First-principles data

Compound	Symmetry	expt.	Theory	Result
Ti3NbMn8	P3m1, #156	-	DFT (r2SCAN)	largest on-site spin moment (sphere-integrated) 2.93 μ_B
FeF2	Pbca	FeF2 (rutile, P42/mnm): ordered moment 4.05 μB (powder, for Fe, neutron diffraction)	r2SCAN+U	largest on-site spin moment (sphere-integrated) 3.47 μ_B; average spin splitting within 1 eV below the valence band maximum 0.005 eV; avg. spin splitting (CBM to CBM + 1 eV) 0.008 eV; energy by which the best altermagnetic configuration is favored over the best non-altermagnetic one 2.1 meV per magnetic atom